{"compound": "epsilon-Cu₃Sn", "space_group": "Pmmn", "system": "shear strain of +4.5% between the [010] and [100] directions", "method": "r2SCAN", "lowest optical phonon at the zone centre (negative if imaginary) [cm⁻¹]": 91.81}
{"compound": "YVOSe₂", "space_group": "C2/m", "system": "external pressure of 5 GPa", "method": "PBEsol", "lowest optical phonon at the zone centre (negative if imaginary) [cm⁻¹]": 85.07}
{"compound": "CdAt2", "space_group": "R-3m", "method": "PET-MAD-S 1.6+D3(BJ) (machine-learned potential)", "lowest optical phonon at the zone centre (negative if imaginary) [cm⁻¹]": 39.27}
{"compound": "Ga₄AlP₄As", "space_group": "Imm2", "system": "-1.6% (010) biaxial strain", "method": "PBEsol", "lowest optical phonon at the zone centre (negative if imaginary) [cm⁻¹]": 66.72}
{"compound": "YZnSi", "space_group": "I4₁md", "method": "HSE06", "lowest optical phonon at the zone centre (negative if imaginary) [cm⁻¹]": 99.01}
{"compound": "V₂Rh₃", "space_group": "Immm", "method": "PBEsol", "lowest optical phonon at the zone centre (negative if imaginary) [cm⁻¹]": 94.14}
{"compound": "Zr6WPt", "space_group": "I4/mmm", "system": "at 3 GPa", "method": "PBEsol", "lowest optical phonon at the zone centre (negative if imaginary) [cm⁻¹]": 102.6}
{"compound": "famatinite (Cu₃SbS₄)", "method": "r2SCAN", "lowest optical phonon at the zone centre (negative if imaginary) [cm⁻¹]": 73.15, "mean lattice thermal conductivity at 300 K [W/(m K)]": 6.273, "lattice thermal conductivity across the c axis at 300 K [W/(m K)]": 6.536, "mean lattice thermal conductivity at 300 K with a single isotope of each element [W/(m K)]": 6.315, "measured": "thermal conductivity = 3.4 W/(m K) (polycrystal, 98% dense, 300 K, laser flash), thermal conductivity = 2.7 W/(m K) (famatinite, 300 K)"}
{"compound": "TiMnCoSn", "space_group": "F-43m", "method": "HSE06", "lowest optical phonon at the zone centre (negative if imaginary) [cm⁻¹]": 235.2}
{"compound": "NbCuZn2", "space_group": "P4/mmm", "method": "HSE06", "lowest optical phonon at the zone centre (negative if imaginary) [cm⁻¹]": 130.6}
{"compound": "H₂SO₄", "space_group": "C2/c", "system": "external pressure of 6 GPa", "method": "PET-OMAD-S+D3(BJ) (machine-learned potential)", "lowest optical phonon at the zone centre (negative if imaginary) [cm⁻¹]": 66.32}
{"compound": "LaAgO2", "space_group": "P63/mmc", "method": "PBEsol", "lowest optical phonon at the zone centre (negative if imaginary) [cm⁻¹]": 25.70}
{"compound": "MgLu₂GeO₆", "space_group": "R3", "system": "-2.4% (0001) biaxial strain", "method": "PBEsol", "lowest optical phonon at the zone centre (negative if imaginary) [cm⁻¹]": 128.7, "mean electronic relative permittivity": 4.144, "long-wavelength refractive index (mean over directions)": 2.036, "birefringence (extraordinary less ordinary index)": -0.028}
{"compound": "Sc₄TiVPt₆", "space_group": "C2/m", "method": "PET-OMat-S (machine-learned potential)", "lowest optical phonon at the zone centre (negative if imaginary) [cm⁻¹]": -41.81}
{"compound": "BaPbO₃", "space_group": "C2/m", "method": "PBEsol", "lowest optical phonon at the zone centre (negative if imaginary) [cm⁻¹]": 61.56}
{"compound": "ZrNiSi", "space_group": "P-62m", "method": "PBEsol", "lowest optical phonon at the zone centre (negative if imaginary) [cm⁻¹]": 121.3}